First-principles data

Crystal  Symmetry  System  Functional  Remark  Result  lab value
GeGa4STe6  P-3m1  -  DFT-LDA  -  density of states within about 0.4 eV of the Fermi level 0.439 states/eV per atom  -
P1 Sb1  P-3m1  -  r2SCAN+D3(BJ)  -  density of states within about 0.4 eV of the Fermi level 0.150 states/eV per atom; highest zone-centre vibration of the computed cell 358.1 cm⁻¹  -
O1 Sc1 Se1  Cmce  -  DFT-LDA  -  density of states within about 0.4 eV of the Fermi level 0.205 states/eV per atom  -
Mo2 Rh1 Ta3  P4/mmm  -  DFT-LDA  -  density of states within about 0.4 eV of the Fermi level 0.670 states/eV per atom  -
La1 N2 Ni1  P4/mmm  -  GAM  -  density of states within about 0.4 eV of the Fermi level 1.009 states/eV per atom  -
Fe2 N1 Ni1 Zn1  P4/mmm  -  optB86b-vdW  -  density of states within about 0.4 eV of the Fermi level 0.828 states/eV per atom; spin polarisation near the Fermi level -30.43 %; largest spin moment on one atom 2.000 μB  -
Mo1 Nb4 Si1  Cmmm  -  HISS  -  density of states within about 0.4 eV of the Fermi level 0.424 states/eV per atom; highest zone-centre vibration of the computed cell 344.2 cm⁻¹; energy of mixing from Nb5Si and Mo5Si in the Cmmm structure -26.48 meV/atom  -
Al3 Fe2 Mn1  P4/mmm  -  DFT (PBEsol)  -  density of states within about 0.4 eV of the Fermi level 0.988 states/eV per atom; spin polarisation near the Fermi level -53.09 %; largest spin moment on one atom 2.156 μB  -
Re2MoS5Te  Cm  -  BEEF-vdW  -  density of states within about 0.4 eV of the Fermi level 0.461 states/eV per atom  -
ZrTi3Pd2  Amm2  -  TM  -  density of states within about 0.4 eV of the Fermi level 0.778 states/eV per atom; energy of mixing from Zr2Pd and Ti2Pd in the I4/mmm structure 28.01 meV/atom  -
Si2 W1  Fmmm  -  DFT (PBEsol)  -  density of states within about 0.4 eV of the Fermi level 0.128 states/eV per atom  -
Au4 Ba2 Cd1 Mg1 Zn4  C2/m  -  r2SCAN+rVV10  -  density of states within about 0.4 eV of the Fermi level 0.420 states/eV per atom  -
La3 O1 Y1  Pm-3m  -  r2SCAN meta-GGA  -  density of states within about 0.4 eV of the Fermi level 0.927 states/eV per atom; highest zone-centre vibration of the computed cell 262.7 cm⁻¹; energy of mixing from La4O and Y4O in the Pm-3m structure -38.82 meV/atom  -
Ge3 Mo8 Si1  P422  -  DFT (PBEsol)  -  density of states within about 0.4 eV of the Fermi level 0.803 states/eV per atom; shear modulus (Hill average) 93.21 GPa; Young's modulus (Hill average) 247.6 GPa; highest zone-centre vibration of the computed cell 425.5 cm⁻¹; energy of mixing from Mo2Si and Mo2Ge in the I4/mcm structure 5.135 meV/atom; Poisson's ratio (Hill average) 0.328  -
Cu2 Ir2 Pd1  C2/m  -  OFR2  -  density of states within about 0.4 eV of the Fermi level 0.787 states/eV per atom; energy of mixing from Ir2Pd3 and Ir2Cu3 in the R-3m structure -39.31 meV/atom  -
B1 HfN  -  -  r2SCAN meta-GGA  -  density of states within about 0.4 eV of the Fermi level 0.288 states/eV per atom; shear modulus (Hill average) 171.6 GPa; Young's modulus (Hill average) 430.5 GPa; elastic constant C11 639.1 GPa; elastic constant C12 119.0 GPa; elastic constant C44 129.1 GPa  shear modulus 174 GPa (rock salt), Young's modulus 464 GPa (NaCl type), C11 679 GPa (295 K, neutron scattering), C12 119 GPa (295 K, neutron scattering), C44 150 GPa (295 K, neutron scattering)
As1 Cu3 S2 Se2  Cmm2  -  DFT (PBEsol)  -  density of states within about 0.4 eV of the Fermi level 0.442 states/eV per atom; highest zone-centre vibration of the computed cell 323.9 cm⁻¹; energy of mixing from Cu3AsS4 and Cu3AsSe4 in the P-43m structure 5.506 meV/atom  -
HgPd2Cu3  P-3m1  -  HSE06 hybrid DFT  -  density of states within about 0.4 eV of the Fermi level 0.263 states/eV per atom; highest zone-centre vibration of the computed cell 196.2 cm⁻¹  -
C6 Si4 Ta1 Ti1  P3m1  (10-10) biaxial strain, ε = +1.2%  DFT-LDA  doubtful: the average over energy may be far from the value at the Fermi level itself, and can even change the other way  density of states within about 0.4 eV of the Fermi level 0.186 states/eV per atom  -
Ge1 Si9 Sn2  P3m1  -  DFT-LDA  -  density of states within about 0.4 eV of the Fermi level 0.121 states/eV per atom  -
ZnGePSb  Cm  -  r2SCAN+SOC  -  density of states within about 0.4 eV of the Fermi level 0.048 states/eV per atom  -
Co1 La1 Ni1 Se6 Y1  R3  -  rSCAN  -  density of states within about 0.4 eV of the Fermi level 0.498 states/eV per atom  -
V5Cr  Cmmm  -  r2SCAN-L  -  density of states within about 0.4 eV of the Fermi level 1.443 states/eV per atom  -
Fe1 Nb5  P4/mmm  -  HSEsol  -  density of states within about 0.4 eV of the Fermi level 0.814 states/eV per atom; spin polarisation near the Fermi level 7.82 %; largest spin moment on one atom 2.678 μB  -